Simulation summary

| Formula | Space group | System | measured | Functional | Remark | Result |
|---|---|---|---|---|---|---|
| TaZrSi | Fmmm, orthorhombic | - | - | r2SCAN+SOC | - | atomic volume 17.4 Å³/atom |
| CaPtSi3 | I4mm | - | - | PBEsol | - | electrical resistivity at 300 K 22.2 μΩ·cm |
| WO3 | Pbcn | - | density 7.16 g/cm³ (rhombic) | HSE06 | - | density 6.990 g/cc; average nearest-neighbor distance ⟨d$_{NN}$⟩ 1.775 angstrom; distance from tungsten to the closest atom in its first coordination shell 1.758 angstrom; maximum distance from W to its first-shell neighbors 2.125 angstrom |
| Co$_2$InGe$_2$ | C2/m, monoclinic | - | - | HSE06 | - | DOS near E$_F$ (about ±0.4 eV) 0.267 states/eV per atom |
| Mg$_6$AuAg | I4/mmm, tetragonal | - | - | PET-OMat-S (machine-learned potential) | - | E$_{form}$ -0.22 eV per atom |
| PtNiGe$_2$Si$_2$ | R$\bar{3}$m, rhombohedral | - | - | SevenNet-0 (machine-learned potential) | - | lowest zone-centre optic mode frequency (negative when imaginary) 44.14 cm^-1 |
| Au$_2$H$_2$SeS | Cm, monoclinic | - | - | PET-OMat-S+D3(BJ) (machine-learned potential) | doubtful: it relaxed to a cell whose proportions differ from the given one's by over 8% | atomic volume 18.8 Å³/atom |
| ordered CdS$_{0.2}$Te$_{0.8}$ | I$\bar{4}$, tetragonal | [001], [110] shear strain component = +2.25% | - | PBEsol | - | lowest zone-centre optic mode frequency (negative when imaginary) 40.54 cm^-1 |
| InGaSTe2 | Cc | -1.5% biaxial strain in the (001) plane | - | r²SCAN | without LO-TO splitting | ω$_{max}$(Γ) 372 cm^-1 |
| Ti$_3$Si$_4$C$_7$ | R3m, rhombohedral | under biaxial strain of +2% in the (10$\bar{1}$0) plane | - | r²SCAN | - | static dielectric constant κ 17.5 |
| Cs$_3$KAg$_4$O$_4$ | P1, triclinic | - | - | HSE06 | - | theoretical direct band gap 2.625 eV |
| MgScPt | Cmcm, orthorhombic | biaxially strained by -4.5% in the (001) plane, cell otherwise fixed | - | LDA | - | DOS near E$_F$ (about ±0.2 eV) 0.614 states/eV per atom |
| Ga$_2$AlPTe$_3$ | Cm, monoclinic | - | - | PET-OMAD-S (machine-learned potential) | without LO-TO splitting | ω$_{max}$(Γ) 378 cm^-1 |
| Al3BN2P2 | Cm | on the lattice of Al3BN2As2 | - | PBEsol | without LO-TO splitting | ω$_{max}$(Γ) 733 cm^-1 |
| CaZnTa$_2$N$_2$O$_4$ | I$\bar{4}$2m, tetragonal | - | - | BLYP | doubtful | mean high-frequency relative permittivity 8.959; long-wavelength index of refraction (isotropic average) 2.993 |
| Na$_2$PtSe$_2$ | Cmc2$_1$, orthorhombic | - | - | HSE06 | without LO-TO splitting | ω$_{max}$(Γ) 229 cm^-1 |
| Si4GeC3 | P-43m | - | - | PBEsol | - | atomic volume 12.6 Å³/atom |
| MgSbSe$_2$Br | C2/m, monoclinic | - | - | PBEsol | - | static dielectric constant κ 23.7 |
| Ge$_2$N$_2$O | Cc, monoclinic | - | Ge2N2O (phase not stated): refractive index 1.8 (film, GeO2 layer nitrided by long ammonia anneal) | r2SCAN+D3(BJ)-ATM | - | mean high-frequency relative permittivity 3.991; long-wavelength index of refraction (isotropic average) 1.998 |
| LuTaSe4 | P2/c | -1% uniaxial strain along [010] | - | DD-RSH-CAM | - | theoretical bandgap 1.13 eV |
| CaZnSn | P6$_3$/mmc, hexagonal | same cell size and shape as BaZnSn | - | HSE06 | - | theoretical bandgap 0.00 eV |
| CaMgAgEu | F$\bar{4}$3m, cubic | - | - | HSE06 | not the ground state | lowest zone-centre optic mode frequency (negative when imaginary) 53.07 cm^-1 |
| CsScS$_2$ | P6$_3$/mmc, hexagonal | -3% axial strain in the [1$\bar{1}$00] direction | - | MACE-MPA-0+D3(BJ) (machine-learned potential) | - | E$_{strain}$ 5.225 meV atom⁻¹; uniaxial stress (tension positive) -2.181 GPa |
| wurtzite H$_4$NF | - | P = 9 GPa | H4NF (P63mc) at ambient pressure: volume 10.17 Å³/atom (diffraction) | PBEsol | - | atomic volume 7.5 Å³/atom |
| CdHg₄SSeTe₃ | Cm | - | - | PET-MAD-S 1.6+D3(BJ) (machine-learned potential) | without LO-TO splitting | ω$_{max}$(Γ) 232 cm^-1 |
| BaSrCa2O4 | Cmmm | - | - | PBEsol | - | atomic volume 16.4 Å³/atom |
| LaIn$_2$BiTe$_4$ | P2/m, monoclinic | biaxially strained by +3.6% in the (001) plane, cell otherwise fixed | - | r²SCAN | - | E$_{strain}$ 19.31 meV atom⁻¹; average in-plane stress (tensile positive) 2.239 GPa |
| BaSb$_2$As$_2$O$_{11}$ | R$\bar{3}$m, rhombohedral | - | - | PBEsol | - | c$_{33}$ 102.5 GPa; c$_{44}$ 37.35 GPa; Poisson's ratio (Voigt–Reuss–Hill average) 0.268; aggregate compressional wave velocity V$_P$ 5.421 km/s; S-wave velocity of the polycrystalline material 3.054 km/s; Debye temperature from elastic constants 405.5 K |
| Bi2Te3 | P21/m | - | Bi2Te3 (R-3m): density 7.73 g/cm³ (298 K) | r²SCAN | - | density 7.043 g/cc; average nearest-neighbor distance ⟨d$_{NN}$⟩ 3.045 angstrom; length of lattice vector a 7.745 angstrom; length of lattice vector b 4.405 angstrom; c lattice constant 11.07 angstrom; cell angle beta (conventional cell) 90.09 ° |
| Mg$_2$HfO$_4$ | Fd$\bar{3}$m, cubic | - | - | PBEsol | - | lowest zone-centre optic mode frequency (negative when imaginary) 120.6 cm^-1; mean phonon thermal conductivity κ$_{ph}$ at a temperature of 300 K 17.77 W/(m K); average κ$_L$ at room temperature (isotopically pure) 18.02 W/(m K) |
| Ca4AsSe2Cl | I4/mmm | - | - | vdW-DF | doubtful | hole effective mass m$_h$* harmonically averaged over directions 0.654 m_e |
| YZrIr$_2$Al | I$\bar{4}$m2, tetragonal | -2.4% axial strain in the [001] direction | - | r2SCAN+SOC | - | DOS near E$_F$ (about ±0.2 eV) 0.707 states/eV per atom; uniaxial stress (tension positive) -3.234 GPa |